Compound  Space group  System  Theory  Remark  Result  experiment
K2RuF2Cl4  #12  neutral hydrogen in an interstitial position, 36-atom supercell, referenced to the pure elements  r2SCAN+rVV10  doubtful: it includes the strain energy of another functional's geometry  defect formation energy 2.19 eV  -
Zn3Si3WO12  #146  boron dopant on a silicon site, 1/6 substitution  PBEsol  -  net spin magnetisation per cell 1 μ_B; maximum site-projected spin moment 0.453 μ_B  -
MnNi3 intermetallic  #139  (100) facet, 7.0 Å thin film  r2SCAN  not the ground state  magnetic moment per atom 1.49 μB per atom  -
lithium niobate-type magnesium titanate  -  indium dopant on a titanium site, 1/8 substitution  HLE17  -  calculated largest energy gap near the Fermi level 3.044 eV; calculated energy separation between the highest filled and lowest empty states 0.000 eV  undoped MgTiO3 (R-3): band gap 3.7 eV (298 K)
Fe2Pt6Ni  Fmmm  -  r2SCAN  -  density of states N(E) averaged over approximately E_F ± 0.4 eV 0.561 states/eV per atom; degree of spin polarisation around E_F -36.42 %; maximum site-projected spin moment 3.477 μ_B  -
Zr3CP  #63  (100) facet, 6.9 Å thin film  PBEsol  -  γ_surf 2.68 J/m²  -
Pt3Ag7 intermetallic  #25  (110) facet, 4.6 Å thin film  HSE12s  doubtful  density of states N(E) averaged over approximately E_F ± 0.2 eV 0.395 states/eV per atom  -
calcium copper oxide (CaCuO2)  #65  (110) facet, 18.9 Å thin film  optB86b-vdW  -  work function φ 5.78 eV  -
BaPd2Al5 intermetallic  #71  (010) facet, 11.0 Å thin film  HSE06  -  calculated bandgap energy 0.00 eV  -
nickel zirconium germanide (Ni2Zr3Ge4)  #12  neutral zirconium vacancy (8-fold site), cell size N_atoms = 27  LDA  -  density of states N(E) averaged over approximately E_F ± 0.4 eV 0.530 states/eV per atom  -
Mg6PtGa2 intermetallic  #189  (10-10) facet, 20.1 Å thin film  r2SCAN+D3(BJ)  -  density of states N(E) averaged over approximately E_F ± 0.2 eV 0.376 states/eV per atom  -
VTaCSi  P-3m1  B substituting for C (next to 6 V), 1 in 8  r2SCAN  -  energy of substitution 0.29 eV  -
Ga2Te5 (digallium pentatelluride)  #87  palladium dopant on a gallium site, 1/8 substitution  PBEsol  -  calculated largest energy gap near the Fermi level 0.397 eV; calculated energy separation between the highest filled and lowest empty states 0.000 eV  Ga2Te5 (I4/m): smallest direct gap 1.36 eV (film, optical absorption corrected for scattering)
TaNbNi  Fddd  (100) surface, 5.0 Å film  PBEsol  -  work function φ 4.34 eV  -
thortveitite-type In2Ge2O7  C2/m  Ca substituting for In, 1 in 6  GW (G₀W₀@HSE06)  doubtful  calculated largest energy gap near the Fermi level 2.676 eV  undoped In2Ge2O7 (C2/m): band gap 4.43 eV
La8As3Se5  #166  neutral selenium vacancy (site 1 of 3), cell size N_atoms = 32  PBEsol  -  density of states N(E) averaged over approximately E_F ± 0.4 eV 0.536 states/eV per atom  -
cobalt lead silicide (Co11Pb3Si2)  #123  -  SCAN+rVV10  -  density of states N(E) averaged over approximately E_F ± 0.4 eV 0.635 states/eV per atom; degree of spin polarisation around E_F -37.65 %; maximum site-projected spin moment 2.049 μ_B  -
SbPbF7  #2  -  r2SCAN+rVV10  -  lattice parameter a 4.682 Å; cell parameter along the b axis 7.350 Å; lattice parameter c 7.564 Å  -
WPt5 intermetallic  #65  (010) facet, 5.9 Å thin film  HSE12s  -  calculated bandgap energy 0.00 eV  -
ordered Hf0.5Ti1.5Cu  #99  (110) facet, 6.3 Å thin film  HISS  doubtful: it includes the strain energy of another functional's geometry  γ_surf 2.27 J/m²  -
calcium palladium nitride (Ca4PdN2)  #63  -  PBEsol  -  ΔH_f -0.74 eV per atom  -
MnAgAl2 intermetallic  #123  (110) facet, 9.8 Å thin film  WC  -  maximum site-projected spin moment 3.290 μ_B  -
Be2CdSe3  Fdd2  (010) surface, 11.6 Å film  PBEsol+D3  -  ionisation energy 5.72 eV  -
Y6Sb5Se  C2/m  neutral N interstitial, 36-atom cell, from the pure elements  PBEsol  -  defect formation energy 0.32 eV  -
Sr2RuH6  Fm-3m  (111) surface, 13.0 Å film  PBEsol  -  γ_surf 0.52 J/m²  -
CoNiAgCu intermetallic  #25  palladium dopant on a silver site, 1/8 substitution  r2SCAN+rVV10  doubtful: it includes the strain energy of another functional's geometry  energy of substitution -0.83 eV  -
strontium copper gallium nitride (SrCuGaN)  #129  -  PBEsol  doubtful  density of states N(E) averaged over approximately E_F ± 0.2 eV 0.272 states/eV per atom  -
H2InPO5  #2  (100) facet, 10.4 Å thin film  r2SCAN  -  CBM depth below vacuum 4.54 eV  -
Rh4NiZn intermetallic  -  (100) surface slab, with a thickness of about 13 Å, orientation given in the ordered crystal's own axes  r2SCAN  -  work function φ 5.02 eV  -
HgGeS  #156  -  PET-OMat-S (machine-learned potential)  -  cell volume per atom 28.5 Å3/atom  -
WMo2Ga intermetallic  #131  -  AM05  -  density of states N(E) averaged over approximately E_F ± 0.4 eV 0.420 states/eV per atom  -
Zr5GaSn3 intermetallic  #193  aluminum dopant on a tin site, 1/12 substitution  HSE06  -  density of states N(E) averaged over approximately E_F ± 0.4 eV 0.518 states/eV per atom  -